Computed values

HSE06@PBE gives NaYS2 (R-3m, #166) a calculated E_g of 3.38 eV. In experiments on NaYS2 (R-3m), the band gap is 4.01 eV (doped, band edge in photoluminescence excitation).